Calculated properties

Crystal, Space group, System, Method, Remark, Result, measured
tetragonal Nb2PtCu, P4/mmm, -, PBE, -, lowest optical phonon at the zone centre (negative if imaginary) 100.4 cm⁻¹, -
rhombohedral Mn3CoO4, R-3m, -, PBE, -, magnetic moment 1.97 μB per atom, -
monoclinic ordered CdScIn0.5Ga0.5O4, C2/m, -1% biaxial strain in the (010) plane, PET-OMat-S (machine-learned potential), -, volume 13.2 Å³ per atom, -
NaGaTe2, I4/mcm, at 1 GPa, PBE, -, calculated band gap 0.19 eV, -
zinc blende aluminum monophosphide, -, -0.5% biaxial strain in the (110) plane, PBEsol, -, static dielectric constant 10.5, "unstrained AlP (zincblende, F-43m): static permittivity 9.8 (298 K)"
rhombohedral CuNbO3, R-3c, -, RPBE, doubtful, hole mass (harmonic mean over directions) 2.353 m_e, -
Ni (nickel), -, -, WC, -, volume 10.5 Å³ per atom, volume 10.94 Å³/atom (diffraction)
rock salt sodium bromide, Fm-3m, -, AM05, -, electron effective mass 0.32 electron masses, -
PdCo3Si4, R3, -, MACE-MPA-0 (machine-learned potential), -, volume 11.5 Å³ per atom, -
rhombohedral CrTiCN, R3m, -, PBEsol, -, calculated band gap 0.00 eV, -
trigonal Al3BN4, P3m1, -, LDA, -, calculated band gap 4.56 eV, -
trigonal ordered GaTe0.5Se0.25S0.25, P3m1, -, PET-MAD-S 1.6+D3(BJ) (machine-learned potential), -, bulk modulus 30 GPa, -
cubic MnCoSn2, Fm-3m, "-2.4% biaxial strain in the (111) plane, other dimensions held", PBEsol, not the ground state, calculated band gap 0.00 eV, -
monoclinic Zn3Sb2O8, C2/c, -, vdW-DF2, doubtful, hole mass (harmonic mean over directions) 2.969 m_e, -
hexagonal ordered W0.5Mo0.5SSe, P-6m2, -0.5% biaxial strain in the (0001) plane, GFN1-xTB (tight binding), doubtful: it relaxed to a cell whose proportions differ from the given one's by over 8%, "energy relative to the unstrained cell 0.573 meV/atom; mean in-plane stress, positive in tension -0.995 GPa", -
tetragonal ordered PbS0.5Se0.5, P4/mmm, -, MACE-MPA-0 (machine-learned potential), -, energy relative to the C2/m structure 4.84 meV/atom, -